Simulation summary

Experimentally, AlN (P63mc) has a volume of 10.43 Å³/atom (diffraction). AlN (space group F-43m) was studied in r2SCAN+rVV10, where its volume equals 10 Å³ per atom.

GaHf<sub>5</sub>N<sub>6</sub> (space group R-3m, rhombohedral) was studied in r2SCAN, where its volume equals 12 Å³ per atom.

Within r2SCAN+rVV10, La<sub>2</sub>CO<sub>2</sub> (space group C2/m, monoclinic) is found to have a volume of 17 Å³ per atom.

SrNi3 (space group R-3m) was studied in r2SCAN, where its volume equals 15 Å³ per atom.

ScZr<sub>3</sub> (space group Pm-3m, cubic) was studied in PBE, where its volume equals 23 Å³ per atom.

Within r2SCAN, Ta<sub>4</sub>Si<sub>5</sub>As<sub>3</sub> (space group P4mm, tetragonal) is found to have a volume of 16 Å³ per atom.

Experiment gives NaBO2 (R-3c) a volume of 11.08 Å³/atom (diffraction). Within r2SCAN, NaBO2 (space group I-42d) is found to have a volume of 8 Å³ per atom.

CuThNSe (space group R-3m, rhombohedral) was studied in r2SCAN+rVV10, where its volume equals 18 Å³ per atom.

PdGa4 (space group Im-3m) was studied in r2SCAN, where its volume equals 19 Å³ per atom.

CsIr<sub>3</sub>Ge<sub>5</sub> (space group P6/mmm, hexagonal) was studied in r2SCAN+rVV10, where its volume equals 23 Å³ per atom.

Within r2SCAN, AcRh<sub>2</sub>Si<sub>2</sub> (space group I4/mmm, tetragonal) is found to have a volume of 19 Å³ per atom.

Er<sub>2</sub>Ni<sub>2</sub>I (space group P6<sub>3</sub>/mmc, hexagonal) was studied in r2SCAN, where its volume equals 22 Å³ per atom.